Computed values

- Mg₂Ta₂V₂O₉ in P-3c1: r²SCAN site magnetic moment (max.) 1.95 Bohr magnetons, magnetic polarization J 0.00 T, lowest energy among non-FM spin configurations, referenced to FM -253 meV per magnetic atom
- MnTeO₄ in P2/c: HSE06 site magnetic moment (max.) 4.19 Bohr magnetons, magnetic polarization J 0.00 T, lowest energy among non-FM spin configurations, referenced to FM -24.7 meV per magnetic atom
- BeFeSiO₄ in R3: r2SCAN+U site magnetic moment (max.) 3.36 Bohr magnetons, magnetic polarization J 0.00 T, lowest energy among non-FM spin configurations, referenced to FM -2 meV per magnetic atom
- YHf₂N in P6₃/mmc: r²SCAN (remark: the magnetic order is undecided) site magnetic moment (max.) 0.36 Bohr magnetons, magnetic polarization J 0.19 T, magnitude of the spin polarisation P at the Fermi energy 13 %
- MgAlVO₄ in Imma: r2SCAN+U site magnetic moment (max.) 1.54 Bohr magnetons, magnetic polarization J 0.00 T, lowest energy among non-FM spin configurations, referenced to FM -2 meV per magnetic atom
- Mg₂IrTcO₆ in P2₁/c: r²SCAN site magnetic moment (max.) 1.39 Bohr magnetons, magnetic polarization J 0.00 T, magnitude of the spin polarisation P at the Fermi energy 0.00 %, lowest energy among non-FM spin configurations, referenced to FM -7.8 meV per magnetic atom
- CoNi₄Be₈ in R-3m: r²SCAN (remark: the magnetic order is undecided) site magnetic moment (max.) 0.32 Bohr magnetons, magnetic polarization J 0.00 T, magnitude of the spin polarisation P at the Fermi energy 0.00 %, lowest energy among non-FM spin configurations, referenced to FM -1 meV per magnetic atom
- Gd₃LuGe₄O₁₄ in R-3m: r²SCAN (remark: the magnetic order is undecided) site magnetic moment (max.) 6.81 Bohr magnetons, magnetic polarization J 0.33 T, lowest energy among non-FM spin configurations, referenced to FM -3 meV per magnetic atom
- Mo2O3 in Ia-3: r2SCAN+U site magnetic moment (max.) 1.79 Bohr magnetons, magnetic polarization J 0.00 T
- Mg2Mn(CN2)3 in P63/mcm: r²SCAN site magnetic moment (max.) 4.17 Bohr magnetons, magnetic polarization J 0.00 T, lowest energy among non-FM spin configurations, referenced to FM -78 meV per magnetic atom
- scheelite-type yttrium chromate(V): r²SCAN (remark: the magnetic order is undecided) site magnetic moment (max.) 0.78 Bohr magnetons, magnetic polarization J 0.17 T, lowest energy among non-FM spin configurations, referenced to FM 1 meV per magnetic atom
- AlV₃O₆F₂ in Pmma: r2SCAN+U (remark: the magnetic order is undecided) site magnetic moment (max.) 1.44 Bohr magnetons
- Ba₆Sr₂Pd in Fm-3m: r2SCAN+rVV10 (remark: the magnetic order is undecided) site magnetic moment (max.) 0.02 Bohr magnetons, magnetic polarization J 0.02 T, magnitude of the spin polarisation P at the Fermi energy 15 %
- MnFeNi₆ in I4/mmm: r²SCAN site magnetic moment (max.) 3.53 Bohr magnetons, magnetic polarization J 1.44 T, magnitude of the spin polarisation P at the Fermi energy 30 %, lowest energy among non-FM spin configurations, referenced to FM 66 meV per magnetic atom
- MoBO₃ in R-3c: r2SCANh site magnetic moment (max.) 1.77 Bohr magnetons, magnetic polarization J 0.00 T, lowest energy among non-FM spin configurations, referenced to FM -26 meV per magnetic atom
- Sr2MnO4 in I4/mmm: r2SCAN+U site magnetic moment (max.) 2.55 Bohr magnetons, magnetic polarization J 0.00 T, lowest energy among non-FM spin configurations, referenced to FM -57 meV per magnetic atom [lab value: ordered moment = 2.42 μB (K2NiF4 type, for Mn, along c, neutron diffraction)]
- CuMo₂O₇ in P2/c: r2SCAN+U site magnetic moment (max.) 0.76 Bohr magnetons, magnetic polarization J 0.00 T, lowest energy among non-FM spin configurations, referenced to FM -7 meV per magnetic atom
- MnScO₃ in P6₃cm: r2SCAN+U site magnetic moment (max.) 3.24 Bohr magnetons, magnetic polarization J 0.28 T, lowest energy among non-FM spin configurations, referenced to FM -61 meV per magnetic atom [lab value: ordered moment = 4 μB (hexagonal YMnO3 type, for Mn, approximate, neutron diffraction)]
- CuOsF₆ in P-1: r2SCAN+U (remark: the magnetic order is undecided) site magnetic moment (max.) 1.05 Bohr magnetons, magnetic polarization J 0.00 T, lowest energy among non-FM spin configurations, referenced to FM -1 meV per magnetic atom
- ZnVO₃ in Cc: r²SCAN site magnetic moment (max.) 0.77 Bohr magnetons, magnetic polarization J 0.23 T, lowest energy among non-FM spin configurations, referenced to FM 11 meV per magnetic atom
- Mn₃Co₃Sb₄Te₂ in P-3m1: r²SCAN site magnetic moment (max.) 4.34 Bohr magnetons, magnetic polarization J 0.34 T, magnitude of the spin polarisation P at the Fermi energy 8 %, lowest energy among non-FM spin configurations, referenced to FM -33 meV per magnetic atom
- LaMn₂ThTe₈ in P4mm: r2SCAN+rVV10 site magnetic moment (max.) 4.23 Bohr magnetons, magnetic polarization J 0.00 T, magnitude of the spin polarisation P at the Fermi energy 0.00 %, lowest energy among non-FM spin configurations, referenced to FM -345 meV per magnetic atom
- TiNb2 in P-3m1: r2SCAN+rVV10 (remark: the magnetic order is undecided) site magnetic moment (max.) 0.76 Bohr magnetons, magnetic polarization J 0.00 T, magnitude of the spin polarisation P at the Fermi energy 0.00 %, lowest energy among non-FM spin configurations, referenced to FM -2 meV per magnetic atom
- PmNi₃Ge₂ in P6/mmm: r²SCAN (remark: 4f moments left out) site magnetic moment (max.) 0.34 Bohr magnetons, magnetic polarization J 0.14 T, magnitude of the spin polarisation P at the Fermi energy 7 %, lowest energy among non-FM spin configurations, referenced to FM 8 meV per magnetic atom
- FeOsO₄ in I4₁md: r2SCAN+U site magnetic moment (max.) 3.90 Bohr magnetons, magnetic polarization J 0.00 T, lowest energy among non-FM spin configurations, referenced to FM -84 meV per magnetic atom
- FeGe (iron germanide) in Pnma: r²SCAN site magnetic moment (max.) 2.28 Bohr magnetons, magnetic polarization J 0.85 T, magnitude of the spin polarisation P at the Fermi energy 13 %, lowest energy among non-FM spin configurations, referenced to FM 27 meV per magnetic atom [lab value: FeGe (P6/mmm): ordered moment = 1.6 μB (single crystal, for Fe, 4.2 K, single-crystal neutron diffraction); FeGe (cubic B20, P213): saturation moment per atom = 0.5 μB]
- LiVS₂ (lithium vanadium disulfide) in P31m: r2SCAN+rVV10 (remark: the magnetic order is undecided) site magnetic moment (max.) 1.66 Bohr magnetons, magnetic polarization J 0.13 T, lowest energy among non-FM spin configurations, referenced to FM -3 meV per magnetic atom
- Li₂La₂Pr₄Ga in I4/mmm: r²SCAN (remark: 4f moments left out; the magnetic order is undecided) site magnetic moment (max.) 0.27 Bohr magnetons, magnetic polarization J 0.02 T, magnitude of the spin polarisation P at the Fermi energy 13 %
- SmAl₂C₂ in P6₃/mmc: r²SCAN (remark: 4f moments left out) site magnetic moment (max.) 0.07 Bohr magnetons, magnetic polarization J 0.00 T, magnitude of the spin polarisation P at the Fermi energy 0.00 %
- ThCuSi in P6₃/mmc: r²SCAN site magnetic moment (max.) 0.15 Bohr magnetons, magnetic polarization J 0.09 T, magnitude of the spin polarisation P at the Fermi energy 51 %, lowest energy among non-FM spin configurations, referenced to FM 10 meV per magnetic atom
- MnNi₄Al₃ in Im-3m: r²SCAN site magnetic moment (max.) 3.63 Bohr magnetons, magnetic polarization J 0.00 T, magnitude of the spin polarisation P at the Fermi energy 0.00 %, lowest energy among non-FM spin configurations, referenced to FM -17 meV per magnetic atom
- Cs₅V₂Se₆ in C2/m: PBEsol (remark: the magnetic order is undecided) site magnetic moment (max.) 0.43 Bohr magnetons, magnetic polarization J 0.02 T, lowest energy among non-FM spin configurations, referenced to FM 0.0 meV per magnetic atom